SCAN+rVV10 predicts that BaFeO₅Sr₂ in Immm, orthorhombic (collinear AFM, moments changing sign from one (110) plane to the next) has a largest atomic spin magnetic moment of 3.307 μ_B.
DFT-LDA predicts that β-oxygen (O) has a largest atomic spin magnetic moment of 0.554 μ_B.
GGA-PBEsol gives PuPd2Si2 in I4/mmm (+2.4% biaxial strain in the (110) plane, other dimensions held) (remark: doubtful: the result may have an error that comes from the set-up or the analysis) a largest atomic spin magnetic moment of 4.910 μ_B.
r²SCAN gives MnO₄Rb₃ in I-42m, tetragonal a largest atomic spin magnetic moment of 1.699 μ_B.
LC-ωPBE predicts that Sr3NiO4 in Pm-3m (remark: not the ground state) has a largest atomic spin magnetic moment of 1.773 μ_B.
vdW-DF-cx predicts that BaFeLaO₆Sn in Pc, monoclinic (at the lattice parameters of SrLaFeSnO₆) has a largest atomic spin magnetic moment of 3.982 μ_B.
HSE predicts that As₂Cu₃O₈ in P-1, triclinic ([100] axis strained by -2.25%, remaining dimensions unchanged) (remark: not the ground state) has a largest atomic spin magnetic moment of 0.788 μ_B, an E(ε) − E(0) of 2.961 meV per atom and a uniaxial stress (tension positive) of -3.426 GPa.
HSE predicts that MnNbO₃ in R-3c, rhombohedral (collinear AFM, moments changing sign from one (0001) plane to the next) has a largest atomic spin magnetic moment of 4.541 μ_B.
B3LYP predicts that ClPrS in P4/nmm, tetragonal has a largest atomic spin magnetic moment of 1.912 μ_B.
GGA-PBEsol predicts that Tb3Ga5O12 in Ia-3d has a largest atomic spin magnetic moment of 5.852 μ_B.
HSE gives dinickel orthosilicate in Fd-3m, cubic (biaxially strained by +1% in the (001) plane) a largest atomic spin magnetic moment of 1.716 μ_B. Experimentally, unstrained Ni2SiO4 (Pnma) has an ordered moment of 2.03 μB (for Ni, 2 K, neutron powder diffraction).
HSE predicts that SrMg2NiF8 in P2/m (spins up-up-down) has a largest atomic spin magnetic moment of 1.767 μ_B and an energy relative to the FM-initialized state of -0.178 meV per Ni atom.
TASK gives LiY2RuO6 in C2/m a largest atomic spin magnetic moment of 2.123 μ_B.
LDA+U gives CrNa₃O₄ in I-42m, tetragonal a largest atomic spin magnetic moment of 1.050 μ_B.
HSE predicts that ErRbS₂ in R-3m, rhombohedral (ε_[1-100] = +2%, uniaxial) has a largest atomic spin magnetic moment of 2.963 μ_B.
HSE gives CrRbSe₂ in R-3m, rhombohedral (up-up-down-down magnetic structure) a largest atomic spin magnetic moment of 3.102 μ_B.